r2SCAN meta-GGA run on BaPtAl in P213 finished: E_f = -0.9 eV/atom
HSE (33% exact exchange) with PBEsol spin-orbit shift run on GaSb (dopant: Be, doping density: 10^19/cm³, growth: 500 °C at anion share 0.6) finished: acceptor ionization energy EA = 0.0107 eV
HSE06 hybrid DFT run on thorium oxide selenide in P4/nmm finished: calculated minimum direct band gap = 1.61 eV [lab value: band gap 1.65 eV (single crystal, single-crystal optical absorption)]
r2SCAN+rVV10 run on lead metatantalate in Amm2 finished: volume = 14 Å³/atom
the study of doping limits (r2SCAN, against HSE06's band edges) run on KZnP in P213 finished: p-type Fermi level limit above Ev = 0.04 eV, depth of the n-type pinning level below the bottom of the conduction band = 0.15 eV
r2SCAN meta-GGA run on NaGe2N3 in Cc finished: density = 4.85 g/cc, energy relative to competing phases = 74 meV per atom, cohesive energy = 4.13 eV/atom
r2SCAN meta-GGA run on CsCl-type RuGa(2 1 0) finished: E_vac − EF = 4.4 eV
r2SCAN+rVV10 run on Sr2LaN2 in R-3m finished: E_f = -1.1 eV/atom
the study of a defect (r2SCAN, against HSE06's band edges) run on InAlS3 in P61, P on S's site finished: defect formation enthalpy at mid-gap EF under the growth conditions most favourable to the defect = 1.47 eV, acceptor PL peak energy = 1.25 eV, classical capture barrier = 0.65 eV
r2SCAN meta-GGA run on Ba2PdPt2 in Cmce finished: volume = 25 Å³/atom
r2SCAN meta-GGA run on Li2SeO4·H2O in P21 finished: density = 2.60 g/cc, energy relative to competing phases = 2 meV per atom, cohesive energy = 3.87 eV/atom [lab value: density 2.56 g/cm³ (298 K)]
r2SCAN+rVV10 run on LaCdI in R-3m (remark: the magnetic order is undecided) finished: max. atomic moment = 0.20 μ_B, saturation magnetisation μ_0M_s = 0.07 T, unsigned degree of spin polarisation at EF = 17 %, energy of the lowest non-ferromagnetic order relative to the ferromagnetic state = -0.1 meV per magnetic atom
r2SCAN meta-GGA run on Cs2Pt3CdTl4 in P6/mmm finished: volume = 39 Å³/atom
VASP (LAK) run on AlIn3As4 on Ga4AsSb3 (ε = −0.5%) with cation-first stacking (remark: positive if it keeps its carrier in the second material) finished: ΔEv = 0.749 eV, conduction-band offset ΔEc = 0.176 eV
r2SCAN+rVV10 run on Ce4B3C4 in P2/m finished: density = 6.78 g/cc, energy relative to competing phases = -5 meV per atom, cohesive energy = 6.61 eV/atom, density of states at the Fermi level = 0.59 per eV per atom
GGA-PBE run on γ′-WCo3 finished: E_f = -0.1 eV/atom